Computed values

Pb₂ZrHfO₆ in R3m, #160 by PBE -> theoretical band gap 3.1 eV
orthorhombic TiNiSi in Pnma, +3% biaxial strain in the (100) plane, other dimensions held by PET-MAD-S 1.6 (machine-learned potential) -> energy relative to the unstrained cell 26.02 meV/atom, mean in-plane stress, positive in tension 10.12 GPa
ordered Zr₀.₅Ti₀.₅O₂ in Pmma, #51, -4.5% biaxial strain in the (001) plane, other dimensions held by PBE -> energy relative to the unstrained cell 79.25 meV/atom, mean in-plane stress, positive in tension -24.03 GPa
selenium in C2/m, #12 by r2SCAN -> lattice constant a 6.943 Å, lattice constant b 3.815 Å, lattice constant c 5.198 Å, density 5.721 g/cm³, mean distance to the nearest neighbour 2.642 Å, β of the conventional cell 92.56 ° [lab value: Se (phase not stated): density = 4.79 g/cm³ (one of several solid forms)]
cubic SrZrO3 in Pm-3m by PBE (remark: doubtful) -> hole mass (harmonic mean over directions) 1.298 m_e
ordered In₀.₅Ga₀.₅S in P6̄m2, #187 by vdW-DF-cx -> electron effective mass 0.15 m_e
Al4GeO8 in C2/m by r2SCAN -> mean distance from the Al site to its first shell of neighbours 1.857 Å
NbNiGe₂Si₂ in C2, #5, at 5 GPa by PBEsol -> lattice constant a 4.624 Å, lattice constant b 8.145 Å, lattice constant c 4.970 Å, density 6.960 g/cm³, mean distance to the nearest neighbour 2.589 Å, shortest distance from Ge to its first shell of neighbours 2.575 Å
VNbO₄ in Cmmm, #65, at 4 GPa by CHGNet 0.3.0 (machine-learned potential) -> volume 11 Å³/atom
NbPtNi in Imm2, #44 by PBE -> formation energy -0.5 eV/atom
Sr₂ScNbO₆ in Amm2, #38, -3% biaxial strain in the (010) plane by PBEsol -> volume 13 Å³/atom
Bi2Te3 in R-3m, -0.75% biaxial strain in the (0001) plane by PBE+D3(BJ) (remark: doubtful: the gap is so narrow that the bands may be inverted) -> electron effective mass 0.08 m_e [lab value: unstrained Bi2Te3 (tetradymite, R-3m): electron mass = 0.58 m_e (density-of-states)]
EuCoPdAl₉ in P6̄m2, #187 by PBEsol -> lattice constant a 7.956 Å, lattice constant c 3.877 Å, density 4.376 g/cm³, mean distance to the nearest neighbour 2.522 Å
alpha-sodium disulfide, +2% biaxial strain in the (0001) plane by PET-OMAD-S+D3(BJ) (machine-learned potential) -> volume 21 Å³/atom [lab value: unstrained NaS (R-3m): volume = 26.23 Å³/atom (diffraction)]
SnIn₂Te₄, two-dimensional structure by PBE -> mean distance to the nearest neighbour 3.002 Å, height between the outermost atoms 10.73 Å, lattice constant a 4.350 Å, mean distance from the In site to its 6 nearest neighbours 3.069 Å
CdMgSeTe in P4/mmm, #123 by PET-OMAD-S (machine-learned potential) -> lowest optical phonon at the zone centre (negative if imaginary) 23.45 cm⁻¹
Ga₆AlSb₇ in Imm2, #44, at 1.5 GPa by PBEsol -> electron effective mass 0.02 m_e
Cs₆CdZnCl₁₀ in I4̄2m, #121 by PET-OMat-S (machine-learned potential) -> elastic constant C44 7.57 GPa, Poisson's ratio (Hill average) 0.280, longitudinal speed of sound in a polycrystal 2.326 km/s, transverse speed of sound in a polycrystal 1.285 km/s, elastic Debye temperature 127.2 K
Bi₂Sb₂SeTe₅ in R3m, #160 by MACE-MPA-0+D3(BJ) (machine-learned potential) (remark: without LO-TO splitting) -> highest zone-center phonon 182 cm-1
ScTiC₂ in R3̄m, #166, +2% uniaxial strain along [0001], other dimensions held by SevenNet-l3i5 (machine-learned potential) -> energy relative to the unstrained cell 5.335 meV/atom, uniaxial stress, positive in tension 7.465 GPa
Ga2BP3 in Imm2, at 5 GPa by PBEsol -> electron effective mass 0.32 m_e
ordered Ta₀.₂₅Nb₀.₇₅O₂ in Cmmm, #65, +1% uniaxial strain along [001] by PBEsol -> density of states within about 0.4 eV of the Fermi level 0.479 states/eV per atom, energy relative to the unstrained cell 0.875 meV/atom, uniaxial stress, positive in tension 2.198 GPa
ordered In₀.₅Ga₀.₅Sb in Cm, #8, Cm order with 54% unlike pairs by revPBE (remark: doubtful: it includes the strain energy of another functional's geometry) -> energy relative to the Cm order with 58% unlike pairs 4.366 meV/atom
demicheleite-(Br) (bismuth sulfobromide) in Pnma, #62 by PBEsol+D3 -> electron effective mass 0.39 m_e